DFT results

According to r2SCAN, half-Heusler SnPdZr has a density of 8.17 g/cm^3, a formation energy with respect to competing phases of -165 meV/atom and an E_coh of 5.19 eV atom⁻¹. In the lab, it shows a density of 8.32 g/cm³ (AgAsMg type, powder, X-ray density).
At the HSE06 level, K2Bi2Ta2WO12 [Aea2] shows a calculated band gap of 1.94 eV.
At the r2SCAN level, Zn4CsAs3 [P4/mmm, tetragonal] shows a mean atomic volume of 23.3 Å³ per atom. In experiments on it, the volume is 23.08 Å³/atom (200 K, diffraction).
At the r2SCAN level, MgPd6BBi [P42/mmc, tetragonal] shows a net magnetization of 0.00 μB per atom.
At the r2SCAN level, AuLi2K3 [P4/nmm, tetragonal] (without spin polarization) shows a ΔHf of -0.17 eV atom⁻¹.
According to PBEsol, Sn2CuBa [Cmcm, orthorhombic] has a resistivity ρ at 300 K of 33.7 μΩ·cm.
According to r2SCAN, OsSc [Pm-3m, cubic] has a lowest plasma frequency ωp along any direction of 8.16 eV, a maximum plasma frequency over all directions of 8.16 eV and a root mean square Fermi velocity of 5.84 10⁵ m/s.
According to r2SCAN, Bi4Ba3NaO12 [Im-3m, cubic] has a photon-energy span of the hyperbolic band of 0.00 eV, a smallest eigenvalue of the plasma frequency tensor of 3.94 eV, a −Re(ε)/Im(ε) at a wavelength of 633 nm of 0.00, a polarised reflectance contrast ΔR at 633 nm of 0 points, a ratio of the second-largest to the largest principal plasma energy of 1 and an avg. imaginary dielectric constant from band-to-band transitions (800–2500 nm) of 0.6.
According to r2SCAN, Ac2Zr3O9 [P2/c] (remark: without LO-TO splitting) has a highest optical phonon frequency at Γ of 814 cm^-1.
According to r2SCAN, from the optical spectrum, InMg2Li2 [R-3m, rhombohedral] has a free-carrier plasma frequency ωp of 5.53 eV.
According to PBEsol, In6CdCa [Fm-3m, cubic] has a ΔHf of -0.15 eV atom⁻¹.
At the r2SCAN+rVV10 level, NbBa2O3F2 [I4mm, tetragonal] shows a net magnetization of 0.00 μB per atom.
At the r2SCAN level, In2TeSe2 [P3m1, trigonal] shows an electron effective mass m* of 0.14 mₑ.
At the HSE06 level, KPbLaCl6 [P-6] shows a calculated minimum direct band gap of 5.24 eV.
At the r2SCAN+rVV10 level, beta-tin-type indium monoantimonide shows a photon-energy span of the hyperbolic band of 0.00 eV, a C* of 3, a CIE L* of 89, an a* (redness/greenness) of -3, a yellowness (b*) of 0.00 and a smallest eigenvalue of the plasma frequency tensor of 7.97 eV.
According to r2SCAN, Na3SeO3F [R3m, rhombohedral] has an εs of 5.7.